Computed values

According to r2SCAN+rVV10, La3GaTe2 in Fddd has an E_f of -1.5 eV atom⁻¹.
According to DFT (PBEsol), Sc4HfN4 in R-3m, rhombohedral has a B_0 of 164 GPa.
At the r2SCAN meta-GGA level, a MnPd7As2(116) slab in I4/mmm, tetragonal shows a work function Φ of 4.8 eV.
In experiments on SrZrO3 (Pnma), the formation enthalpy is -1767.3 kJ/mol (298 K). At the r2SCAN+rVV10 level, orthorhombic perovskite SrZrO3 in Pnma, orthorhombic shows an E_f of -3.7 eV atom⁻¹.
At the r2SCAN+rVV10 level, La5BiAs4 in R-3m, rhombohedral shows an elongation of the Wulff shape of 1.01, a Wulff shape flatness of 1, a relative area of the most exposed facet family in the Wulff construction of 100 %, a weighted surface energy γ̄ (Wulff shape) of 0.73 J m⁻², a formation energy of a 5 nm nanoparticle of -1.506 eV atom⁻¹ and a Wulff crystal sphericity of 0.81.
When CsYZnSe3 (Cmcm) is measured, the volume is 29.82 Å³/atom (153 K, diffraction). According to r2SCAN+rVV10, CsYZnSe3 in Cmcm has a mean atomic volume of 30 Å3/atom.
At the DD-r2SCANH with spin-orbit coupling level, rhombohedral LaOF shows a computed E_gap of 7.2 eV.
At the r2SCAN meta-GGA level, Sr2Ag2In in C2/c, monoclinic shows a crystal density of 5.93 g/cm³, a decomposition energy (negative if stable) of 1 meV/atom, a cohesive energy of 2.74 eV atom⁻¹ and a N(E_F) of 0.62 per eV per atom.
According to the study of a defect (r2SCAN, against HSE06's band edges, with one trapped carrier's self-interaction removed), Cs_{Sr} in SrO3 in Aea2, orthorhombic has an energy of formation of the defect with the Fermi energy at the gap centre, in the growth limit that favours it of 0.45 eV.
At the r2SCAN+rVV10 level, Sc7SbS5 in Cmcm, orthorhombic shows a G of 51 GPa and a Young's modulus (Y) of 130 GPa.
According to r2SCAN meta-GGA, Ta24VW7 in Fmmm, orthorhombic has a G of 78 GPa and a Young's modulus (Y) of 208 GPa.
At the r2SCAN meta-GGA level, N_{i} in chernovite (YAsO4) (remark: with the framework broken) shows a binding energy of a single interstitial N atom of -4.19 eV.
According to r2SCAN+rVV10, MoIn3Al8Sb12 in P1, triclinic (remark: the magnetic order is undecided) has a magnetic moment per atom of 0.1 μB/atom.
At the r2SCAN meta-GGA level, a Sc5Ir3(10-12) slab in P6_3/mcm, hexagonal shows a work function Φ of 3.4 eV.
At the r2SCAN meta-GGA level, BaPd2Ga in Pmmn, orthorhombic shows a magnetic moment per atom of 0.0 μB/atom.
According to r2SCAN meta-GGA, Ti35Ta in P-6m2, hexagonal has a magnetic moment per atom of 0.0 μB/atom.
At the r2SCAN+rVV10 level, Cu2BeGeSe4 in I-42m, tetragonal shows a computed E_gap of 0.0 eV.
At the HSE06+D3 level, CuInGeS4 in I-4, tetragonal shows an E_f of -0.5 eV atom⁻¹.
At the HSE06 hybrid DFT level, LuTa3O9 in P2_1/m, monoclinic shows a computed min. direct gap of 5.11 eV and a computed E_g (with SOC) of 4.93 eV.
At the HSE06 hybrid DFT level, ZnGa4Sb4Te in R3m shows a computed E_gap of 0.8 eV.
According to r2SCAN meta-GGA, neutral V_{Mg} in ordered Mg0.5Zn0.5S in P-4m2, tetragonal (Mg-rich) has an E_form of 6.1 eV.
At the r2SCAN+rVV10 level, TbSbTe3 in R3m, rhombohedral (remark: 4f moments left out) shows a magnetic moment per atom of 0.0 μB/atom.
According to r2SCAN+U+rVV10, chalcophanite (ZnMn3O7·3H2O) (remark: the magnetic order is undecided) has a highest magnetic moment on any atom of 2.61 μ_B, a saturation magnetization of 0.63 T and a min(E_non-FM) − E_FM of 0.0 meV per magnetic atom.
Experiment gives ZnSnP2 (I-42d) a band gap of 1.66 eV (298 K, direct) and a band gap of 1.45 eV (chalcopyrite, 300 K, direct, undoped). At the HSE06 hybrid DFT level, chalcopyrite ZnSnP2 in I-42d, tetragonal shows a computed min. direct gap of 1.68 eV and a computed E_g (with SOC) of 1.65 eV.
According to r2SCAN meta-GGA, Tl2Ti2O5 in C2/m has a magnetic moment per atom of 0.0 μB/atom.
According to r2SCAN meta-GGA, CaLaScSi2 in P4/mbm has an average formation energy E_f for a vacancy set of 2.00 eV.
At the r2SCAN meta-GGA level, Zn4TeSe2S in I-42m shows an E_f of -0.8 eV atom⁻¹.
At the the study of a defect (r2SCAN, against HSE06's band edges) level, Na_{i} in BaMgO2 in P3_121, trigonal shows an energy of formation of the defect with the Fermi energy at the gap centre, in the growth limit that favours it of -0.14 eV and an interstitial E_f at E_F = E_g/2 (elemental chemical potential) of -0.14 eV.
According to r2SCAN+rVV10, BaCuGa2 in Cmcm, orthorhombic has a G of 28 GPa and a Young's modulus (Y) of 73 GPa.
At the r2SCAN meta-GGA level, a Sr2Cu2HfS5(10-1) slab in C2/m, monoclinic shows an IP of 4.8 eV.
At the the study of doping limits (r2SCAN+rVV10, against HSE06's band edges) level, K2HfTe3 in P2_1/m, monoclinic shows a p-type pinning energy relative to the VBM of -0.40 eV and an E_CBM − E_pin for n-type doping of -0.49 eV.
At the r2SCAN meta-GGA level, IrGe in Pnma, orthorhombic shows a crystal density of 14.05 g/cm³, a decomposition energy (negative if stable) of -16 meV/atom, a cohesive energy of 5.82 eV atom⁻¹ and a N(E_F) of 0.52 per eV per atom.